Computed values

PBEsol run on hessite (silver telluride), (010)-oriented surface, film thickness 6.6 Å finished: ionization potential = 4.85 eV
PBE+rVV10L run on TaAsBr in R3m, sheet, 1 layer finished: density of states within about 0.2 eV of the Fermi level = 1.045 states/eV per atom
r2SCAN run on ordered Ta₀.₅Nb₀.₅O₂ in Pmmm finished: volume = 11.8 Å³ per atom
PBEsol run on Ag₃In₂BiO₆ in C2/m, aluminum dopant on an indium site, 1-in-6 replacement finished: substitution energy = -3.09 eV
PET-OMat-S+D3(BJ) (machine-learned potential) run on BiSb5Te9 in Cm, sheet, 2 layers finished: cleavage energy = 0.38 J/m²
LDA run on Al₂Cu in P3̄m1, zinc dopant on an aluminum site, dopant: Zn, 5.56% finished: density of states within about 0.4 eV of the Fermi level = 0.269 states/eV per atom
PET-MAD-S 1.6 (machine-learned potential) run on CsNaF₃ in Pm3̄m finished: elastic Debye temperature = 186.4 K
MS2 run on Hf₂NbWO₈ in P1 (remark: doubtful: it includes the strain energy of another functional's geometry) finished: formation energy = -2.85 eV per atom
PBEsol run on Nb₆AlSiC₄ in P6̄m2 finished: density of states within about 0.4 eV of the Fermi level = 0.371 states/eV per atom
PBE run on (110)-oriented cadmium telluride surface, film thickness 13.8 Å finished: electron affinity = 3.92 eV [lab value: CdTe (F-43m): electron affinity = 4.4 eV (approximate value)]
MACE-MPA-0+D3(BJ) (machine-learned potential) run on SnPtS₄ in P2/m finished: lowest optical phonon at the zone centre (negative if imaginary) = 97.06 cm⁻¹
r2SCAN run on (001)-oriented copper surface, film thickness 8.9 Å finished: calculated band gap = 0.00 eV [lab value: bulk Cu (Fm-3m): band gap = 0 eV (a metal, no gap)]
r2SCAN run on ordered Sn₀.₂₅Si₀.₇₅O₂ in Cmmm, neutral hydrogen in an interstitial position, 24-atom supercell finished: largest shift of a host atom = 0.214 Å
PBE run on Ge₂CSi₇ in Cm finished: volume = 18.6 Å³ per atom
HSE06 run on (010)-oriented potassium nitrate phase IV surface in Pnma, film thickness 10.6 Å finished: calculated band gap = 4.48 eV
MACE-MPA-0 (machine-learned potential) run on Sn₂GeN₄ in I4̄2d finished: bulk modulus = 118 GPa
HSE06 run on wolframite indium tantalate in P2/c, neutral tantalum-site vacancy, 24-atom supercell finished: calculated widest gap near the Fermi level = 1.823 eV, calculated gap between filled and empty levels = 0.630 eV, net spin moment of the cell = 5 μB, largest spin moment on one atom = 0.784 μB
rVV10 run on tetrataenite (NiFe), (110)-oriented surface, film thickness 10.7 Å finished: largest spin moment on one atom = 2.881 μB
PBE run on CsCaBrCl2 in P4/mmm finished: mean electronic relative permittivity = 2.793, long-wavelength refractive index (mean over directions) = 1.671, birefringence (extraordinary less ordinary index) = 0.013
PET-OMAD-S (machine-learned potential) run on ordered In₀.₄Al₀.₄Ga₀.₂As₀.₈Sb₀.₂ in Cm finished: volume = 26.1 Å³ per atom
PBE run on RuCu₂Al₆ in P3̄m1 finished: volume = 16.6 Å³ per atom
SevenNet-0 (machine-learned potential) run on Ni₂GaBi in Pmn2₁ finished: formation energy = -0.18 eV per atom
PBE+D3(BJ) run on WSeTe in P-6m2, neutral W vacancy (next to 6 Te), 24-atom cell finished: mean outward shift of the defect site's first shell of neighbours = -0.119 Å, largest shift of a host atom = 0.134 Å
LDA run on thortveitite-type In2Ge2O7 in C2/m, (110) surface, 5.3 Å film finished: electron affinity = 6.24 eV
PBE run on LaYAl₂O₆ in R32, barium dopant on a lanthanum site, 1-in-4 replacement finished: substitution energy = 4.82 eV
HSEsol run on magnesium scandium sulfide in I4₁/amd, indium dopant on a scandium site, 1-in-8 replacement finished: calculated widest gap near the Fermi level = 2.585 eV, calculated gap between filled and empty levels = 2.585 eV [lab value: undoped MgSc2S4 (Fd-3m): band gap = 3.0 eV (powder, 300 K, optical)]
HSE06 run on ordered Sc₀.₂₅In₀.₅Al₀.₂₅N in Cm finished: calculated band gap = 2.38 eV
PET-OMat-S (machine-learned potential) run on (100)-oriented PtNiSi₂ surface in Pmn2₁, film thickness 5.3 Å finished: surface energy = 1.47 J/m²
PBE run on ordered Ge₀.₅Si₀.₅O₂ in C222₁ finished: calculated band gap = 4.07 eV
PBEsol run on (110)-oriented FeCo surface in Pm3̄m, film thickness 5.9 Å finished: surface energy = 2.64 J/m²
LDA run on CdMn3Se4 in P3m1, under +2.4% of biaxial strain in the (0001) plane finished: largest spin moment on one atom = 4.250 μB
r2SCAN+rVV10 run on manganese(II) oxide in R3̄m, neutral oxygen-site vacancy, 28-atom supercell, Mn-rich conditions finished: formation energy = 1.13 eV